Computed values

Crystal  Space group  Case  Method  Remark  Highest zone-center phonon frequency [cm-1]  expt.
rubidium palladium selenide Rb$_2$Pd$_3$Se$_4$  Fmmm, orthorhombic  lattice parameters set to Cs$_2$Pd$_3$Se$_4$ values  HSE  without LO-TO splitting  248  -
silicon diselenide  I$\bar{4}$2d, tetragonal  -  PET-OMAD-S (machine-learned potential)  without LO-TO splitting  441  SiSe2 (bulk chain structure of edge-sharing tetrahedra, Ibam): highest zone-centre phonon = 515 cm⁻¹ (Raman)
magnesium cadmium mercury telluride Mg$_2$CdHgTe$_4$  P3m1, trigonal  biaxially strained by +2% in the (0001) plane  r²SCAN  without LO-TO splitting  258  -
cadmium copper zinc oxide Cd$_3$Cu$_2$ZnO$_6$  C2, monoclinic  -  GGA-PBEsol  without LO-TO splitting  561  -
CuAuZnSnSe$_4$  I$\bar{4}$, tetragonal  -  PET-MAD-S 1.6 (machine-learned potential)  without LO-TO splitting  214  -
scandium copper sulfide ScCuS$_2$  R$\bar{3}$m, rhombohedral  -  LDA  without LO-TO splitting  462  -
intermetallic TiPtAl  P6$_3$/mmc, hexagonal  ε_[11$\bar{2}$0] = -1.2%, uniaxial  EAM (force field)  without LO-TO splitting  307  -
In$_2$Al$_2$PBi$_3$  P3m1, trigonal  -  SOGGA  without LO-TO splitting  397  -
L12 Pt$_3$Al  -  biaxially strained by -0.8% in the (110) plane  HSE  without LO-TO splitting  224  -
intermetallic BaSc$_3$Al$_8$  P3m1, trigonal  -  GGA-PBEsol  without LO-TO splitting  415  -
RuLi2Cl6  R-3  -  r2SCAN+D3(BJ)  doubtful: the run may have ended in a false, metastable or unconverged electronic or spin state; without LO-TO splitting  353  -
Sr2ScNbO6  Fm-3m  on the lattice of Ba2ScNbO6  r²SCAN  without LO-TO splitting  799  -